With PET-OMat-S (machine-learned potential), we obtain for NbMo3N4 [P2/m] (remark: without LO-TO splitting) a top zone-centre optical mode of 584 cm⁻¹. With DFT (PBE), we obtain for MnCd [Pm-3m] (remark: not the ground state; without LO-TO splitting) a top zone-centre optical mode of 174 cm⁻¹. With MACE-MPA-0 (machine-learned potential), we obtain for Mg$_4$HfSnO$_8$ (magnesium hafnium tin oxide) [C2/m, #12] (remark: without LO-TO splitting) a top zone-centre optical mode of 644 cm⁻¹. With r2SCAN meta-GGA, we obtain for MgCu2-type ZrV$_2$ (+2.4% biaxial strain in (001), no Poisson relaxation) (remark: without LO-TO splitting) a top zone-centre optical mode of 186 cm⁻¹. Calculations on CaZrSn$_2$Si$_2$ (calcium zirconium tin silicide) [Imm2, #44] with PET-MAD-S 1.6 (machine-learned potential) (remark: doubtful: it relaxed to a cell whose proportions differ from the given one's by over 8%; without LO-TO splitting) yield a top zone-centre optical mode of 324 cm⁻¹. Measurements on AlN (F-43m) find a highest zone-centre phonon of 646 cm⁻¹ (film, infrared spectroscopic ellipsometry). Calculations on 2H-aluminium nitride ((0001) in-plane biaxial strain of -0.75%) with DFT (PBEsol) (remark: without LO-TO splitting) yield a top zone-centre optical mode of 719 cm⁻¹. With MACE-MPA-0 (machine-learned potential), we obtain for Li$_2$SnN$_2$ (lithium tin nitride) [P-3m1, #164] (remark: without LO-TO splitting) a top zone-centre optical mode of 514 cm⁻¹. With MACE-MPA-0 (machine-learned potential), we obtain for PdPt$_3$Ge$_2$Si$_2$ [Pm, #6] (remark: without LO-TO splitting) a top zone-centre optical mode of 349 cm⁻¹. Calculations on matlockite-type PbFBr with DFT (PBE) (remark: without LO-TO splitting) yield a top zone-centre optical mode of 204 cm⁻¹. With MACE-MPA-0 (machine-learned potential), we obtain for the Ir-Cu-Al compound IrCuAl [P3m1, #156] (remark: without LO-TO splitting) a top zone-centre optical mode of 310 cm⁻¹. Calculations on AuInTe2 [R-3m] with DFT (PBEsol) (remark: without LO-TO splitting) yield a top zone-centre optical mode of 120 cm⁻¹. Calculations on 2H-LiNbS$_2$ (-3.6% strain applied along the [11-20] axis) with vdW-DF (remark: without LO-TO splitting) yield a top zone-centre optical mode of 466 cm⁻¹. With SevenNet-l3i5 (machine-learned potential), we obtain for cadmium tin nitride [P3m1, #156] (remark: without LO-TO splitting) a top zone-centre optical mode of 631 cm⁻¹. Measurements on unstrained AlP (zincblende, F-43m) find a zone-centre TO phonon of 54.5 meV. With GFN1-xTB (tight binding), we obtain for zinc-blende AlP [F-43m] (+1.2% biaxial strain in the (110) plane) (remark: without LO-TO splitting) a top zone-centre optical mode of 362 cm⁻¹. Calculations on GaBPSb [P3m1, #156] ((10-10) in-plane biaxial strain of -1.6%) with PET-MAD-S 1.6 (machine-learned potential) (remark: without LO-TO splitting) yield a top zone-centre optical mode of 699 cm⁻¹. Calculations on VCoSi (vanadium cobalt silicide) [F-43m, #216] (+1% strain applied along the [001] axis) with DFT (PBE) (remark: without LO-TO splitting) yield a top zone-centre optical mode of 358 cm⁻¹. With EAM (force field), we obtain for WMo [Cmme] (-2% biaxial strain in the (010) plane) (remark: without LO-TO splitting) a top zone-centre optical mode of 293 cm⁻¹. Measurements on unstrained AlB2 (hexagonal AlB2-type, P6/mmm) find a highest zone-centre phonon of 980 cm⁻¹ (Raman scattering). Calculations on AlB2 [P6/mmm] (+2.25% biaxial strain in the (10-10) plane, other dimensions held) with WC (remark: without LO-TO splitting) yield a top zone-centre optical mode of 978 cm⁻¹. Calculations on In$_2$GaP$_3$ (indium gallium phosphide) [I-4m2, #119] (in the In$_2$GaAs$_3$ lattice) with MACE-MPA-0 (machine-learned potential) (remark: without LO-TO splitting) yield a top zone-centre optical mode of 300 cm⁻¹. With PET-OMat-S (machine-learned potential), we obtain for Nb$_2$MoGeSi$_5$ [Cm, #8] (remark: without LO-TO splitting) a top zone-centre optical mode of 371 cm⁻¹. Calculations on SnPbSi$_{14}$ (tin lead silicide) [P-42m, #111] with DFT (PBEsol) (remark: without LO-TO splitting) yield a top zone-centre optical mode of 460 cm⁻¹. Calculations on Ga$_2$NAs [P-4m2, #115] (applied [100]–[001] shear of +2.25%) with DFT (PBEsol) (remark: without LO-TO splitting) yield a top zone-centre optical mode of 454 cm⁻¹. Calculations on GaAl2Sb3 [P3m1] (+2.4% uniaxial strain along [0001]) with DFT (PBE) (remark: without LO-TO splitting) yield a top zone-centre optical mode of 303 cm⁻¹. Calculations on MgHg$_3$S$_4$ (magnesium mercury sulfide) [Pm, #6] with PET-OMat-S (machine-learned potential) (remark: without LO-TO splitting) yield a top zone-centre optical mode of 318 cm⁻¹. With PET-OMat-S (machine-learned potential), we obtain for MnZnPI [P3m1] (remark: not the ground state; without LO-TO splitting) a top zone-centre optical mode of 245 cm⁻¹. Calculations on Mn$_3$RhN (manganese rhodium nitride) [Pm-3m, #221] (at p = 6 GPa) with PBE+rVV10L (remark: without LO-TO splitting) yield a top zone-centre optical mode of 623 cm⁻¹. Calculations on SnGe (tin germanide) [P6$_3$mc, #186] (+2.4% [0001] uniaxial strain, lateral dimensions fixed) with GFN1-xTB (tight binding) (remark: without LO-TO splitting) yield a top zone-centre optical mode of 228 cm⁻¹. Calculations on AuTlTe$_2$ (gold thallium telluride) [I-4m2, #119] ((001) in-plane biaxial strain of -2.25%) with MACE-MPA-0 (machine-learned potential) (remark: without LO-TO splitting) yield a top zone-centre optical mode of 112 cm⁻¹. With DFT (PBEsol), we obtain for MgZnO$_2$ (magnesium zinc oxide) [R-3m, #166] (+2% [1-100] uniaxial strain, lateral dimensions fixed) (remark: without LO-TO splitting) a top zone-centre optical mode of 522 cm⁻¹. With DFT (PBE), we obtain for SnSi$_4$C$_5$ [P3m1, #156] (+1.5% biaxial strain in (11-20), no Poisson relaxation) (remark: without LO-TO splitting) a top zone-centre optical mode of 868 cm⁻¹. Calculations on Ge3 S1 Se1 Te1 [P3m1, trigonal] with DFT-LDA (remark: without LO-TO splitting) yield a top zone-centre optical mode of 236 cm⁻¹. Experimentally, InN (F-43m) has a highest zone-centre phonon of 457 cm⁻¹ (film, Raman scattering). With DFT (PBE), we obtain for rock-salt InN [Fm-3m] (on the lattice of HfN) (remark: without LO-TO splitting) a top zone-centre optical mode of 363 cm⁻¹.